{"formula": "SbInNi2O6", "sg": "R3", "case": "+3% (0001) biaxial strain, out-of-plane dimension fixed", "xc": "PBEsol", "largest atomic spin magnetic moment [μB]": 1.414, "strain energy [meV per atom]": 23.95, "average in-plane stress (tensile positive) [GPa]": 11.36, "experiment": "unstrained SbInNi2O6 (trigonal corundum-related Ni3TeO6 type, R3): ordered moment 1.89 μB (for Ni, 1.7 K, neutron powder diffraction)"}
{"formula": "Cd4SeTe3", "sg": "P3m1", "xc": "SCAN", "harmonic average of the effective mass of holes over crystal directions [m0]": 0.207}
{"formula": "MnPd", "sg": "Pm-3m", "xc": "optB86b-vdW", "remark": "not the ground state", "magnetic moment per atom [μB per atom]": 2.22}
{"formula": "Cr2PCl", "sg": "P4mm", "xc": "rev-vdW-DF2", "electronic DOS in a window of about ±0.4 eV centered on the Fermi energy [states/eV per atom]": 0.780, "largest atomic spin magnetic moment [μB]": 0.500}
{"formula": "W3MoO12", "sg": "Amm2", "case": "-3% uniaxial strain along [100]", "xc": "PBEsol", "remark": "doubtful", "effective mass of electrons [m0]": 0.22}
{"formula": "KNa2CuO2", "sg": "I4mm", "xc": "r2SCAN", "ΔH_f [eV per atom]": -1.23}
{"formula": "LaAlTa2S8", "sg": "Cm", "xc": "PET-OMat-S (machine-learned potential)", "remark": "without LO-TO splitting", "highest phonon wavenumber at q = 0 (without LO–TO splitting) [1/cm]": 476}
{"formula": "α-tin", "xc": "r2SCAN", "average volume per atom [A^3/atom]": 35.4, "experiment": "volume 34.19 Å³/atom (diffraction)"}